Calculated properties

formula; space group; case; method; remark; work function [eV]; measured
Pt1 Te1; -; film, in (10-10) orientation,, ~7 Å thick, outermost Te replaced by Se; GGA-PBEsol; -; 5.2; -
B2 Nb1 Sc1; #31; (100) surface, film thickness 7.9 Å; GGA-PBE; -; 3.5; -
ordered Mg0.25Zn0.75O; #38; (010) surface, film thickness 4.0 Å; WC; -; 5.6; -
TiNbGe2; Cmmm; (010) surface, 7.0 Å film; GGA-PBE; -; 3.7; -
1T-VTe2; P-3m1; sheet, 3 layers; LDA; doubtful; 4.9; VTe2 (P-3m1): work function 4.7 eV (film, 1 layer, (001) face, 300 K, synchrotron photoemission)
Al1 Ga1 O3; #160; 2D slab, number of layers: 3; LDA; doubtful; 4.6; -
orthorhombic NiGe; -; (100) surface, film thickness 5.2 Å; LDA; -; 4.7; -
Th2Ga; I4/mcm; (101) surface, 9.1 Å film; r²SCAN; -; 3.1; -